* C15 YIr2 (space group Fd-3m): optB86b-vdW mean atomic volume 17.9 Å^3/atom [experiment: volume = 17.58 Å³/atom (diffraction)]